Calculated properties

Crystal  Space group  System  Theory  Remark  Result  measured
NbPtRu₂  P4/mmm  Ta_Nb defect, 1/8 substitution  WC  doubtful: it includes the strain energy of another functional's geometry  energy of substitution -0.22 eV  -
C₂HfTa₂  Immm  neutral Cᵢ defect, 35-atom supercell, elemental reference states  PBEsol  -  formation enthalpy -1.49 eV  -
TiVCrMn  P4mm  (110) surface, 4.1 Å film  SevenNet-0 (machine-learned potential)  -  specific surface energy 2.61 J m-2  -
Ga₂NP  -  (110)-oriented film, ≈9-Å-thick layer with the outermost P substituted by As, indices in the ordered crystal's lattice basis  sX-LDA  -  ionization potential (IP) 5.82 eV  -
Br₃InMg  Pnma  Te_Br defect (1-fold site), x_Te = 8.33%  WC  doubtful  calculated largest Eg near the Fermi energy 0.710 eV  -
Mo₂Ta(110)  P4/mmm  6.7 Å thick film  vdW-DF3-opt1  -  E_vac − EF 4.83 eV  -
wurtzite InN  P63mc  -  HSE06+SOC  -  calculated largest Eg near the Fermi energy 0.824 eV; calculated HOMO-LUMO energy gap ΔEHL 0.824 eV  band gap = 0.7 eV (photoluminescence)
CoFeTe₄  P2/m  free-standing 2D crystal, layer count 1  rVV10  -  average DOS within approximately ±0.2 eV of the Fermi level 0.802 states/eV per atom; largest on-site spin moment 1.686 μB  -
Ni2CuSb  -  (110) film, about 10 Å thick, with Ag for the outermost Cu  HSE06  -  E_vac − EF 4.56 eV  -
HfPt4In  P21/m  Ir substituting for Pt (next to 3 Hf, 1 In and 8 Pt), 1 in 16  r2SCAN  -  average DOS within approximately ±0.4 eV of the Fermi level 0.421 states/eV per atom  -
Al₆Co₃NiW₆  P6̄  -  HSE06  -  average DOS within approximately ±0.4 eV of the Fermi level 0.523 states/eV per atom  -
W3ReSe8  Pmm2  Mo substituting for W (site 3 of 3), 1 in 6  rev-vdW-DF2  doubtful: the average over energy may be far from the value at the Fermi level itself, and can even change the other way  average DOS within approximately ±0.4 eV of the Fermi level 0.218 states/eV per atom  -
L12 FePd₃  -  Rh_Fe defect, 1/8 substitution  r2SCAN  doubtful  M_tot per cell 32.55 μB  -
AgAu₉Mn₂  P4/mmm  neutral Mn_Au defect (site 1 of 4), 24-atom supercell, elemental reference states  MACE-MPA-0 (machine-learned potential)  not the ground state  formation enthalpy -0.02 eV  -
ScFe4P2  P42/mnm  -  PBEsol+DMFT  -  largest screened d-shell local moment in the paramagnetic phase 0.961 μB; highest instantaneous on-site magnetic moment of the d electrons 1.995 μB  -
Nb2Fe3Co  R-3m  -  vdW-DF2  -  average DOS within approximately ±0.4 eV of the Fermi level 1.295 states/eV per atom; spin polarization around the Fermi energy -0.74 %; largest on-site spin moment 1.163 μB  -
Mo3S3SeTe2  Cm  -  HSE12s  -  electron effective mass 0.69 mₑ  -
AgAuSn₄  C2/m  Ge_Sn defect, 1/16 substitution  HSE06  -  average DOS within approximately ±0.4 eV of the Fermi level 0.364 states/eV per atom  -
K₂Se₄TlV(001)  I4̄2m  7.6 Å thick film  HSE12  -  calculated band gap 2.74 eV  -
AlBaGaIn₆  P4mm  -  rev-vdW-DF2  doubtful: it includes the strain energy of another functional's geometry  excess enthalpy over a mechanical mixture of P4/mmm BaIn₆Ga₂ and P4/mmm BaIn₆Al₂ 0.307 meV atom⁻¹  -
Pd8InAl2  C2/m  (100) surface, 6.4 Å film  HSE06  doubtful: it includes the strain energy of another functional's geometry  specific surface energy 1.64 J m-2  -
thortveitite-type indium pyrosilicate  -  Ti_In defect, 1/8 substitution  r2SCAN  -  energy of substitution -2.89 eV  -
MgO₆Si₂Sn  R3  -  LDA  -  directional harmonic mean hole mass ⟨1/mh*⟩⁻¹ 1.207 mₑ  -
ordered TiRhAs₀.₇₅P₀.₂₅  P4̄3m  -  PET-OMAD-S (machine-learned potential)  -  bulk modulus K 166 GPa  -
oP10-iron tetraboride(010)  -  5.3 Å thick film  LDA  -  E_vac − EF 6.13 eV  -
BaPd6Sb4  P-6m2  Sn substituting for Sb (9-fold site), 1 in 12  r2SCAN  -  energy of substitution -0.13 eV  -
Ga8TeSe3S4  Pm  Br substituting for S (site 1 of 4), 1 in 8  PET-OMat-S+D3(BJ) (machine-learned potential)  -  energy of substitution 0.61 eV  -
AsGaIn₂P₂  Pm  neutral Va_P defect (site 4 of 4), 24-atom supercell, elemental reference states  LDA  doubtful: it includes the strain energy of another functional's geometry  formation enthalpy 2.70 eV  -
Br₂NbSe₂  C2/m  free-standing 2D crystal, layer count 1  r2SCAN+D3(BJ)-ATM  -  calculated min. direct gap 1.421 eV  -
CrH₆K₃  Fm3̄m  neutral Crᵢ defect, 40-atom supercell, elemental reference states  AM05  doubtful: it includes the strain energy of another functional's geometry  formation enthalpy 3.90 eV  -
Al₂FeLaNi  P4/nmm  -  PBEsol  -  average DOS within approximately ±0.4 eV of the Fermi level 0.929 states/eV per atom; spin polarization around the Fermi energy -26.15 %; largest on-site spin moment 0.802 μB  -
AgHfPd₂  P4/mmm  neutral Va_Ag defect, 32-atom supercell, elemental reference states  PBEsol  -  formation enthalpy 1.19 eV  -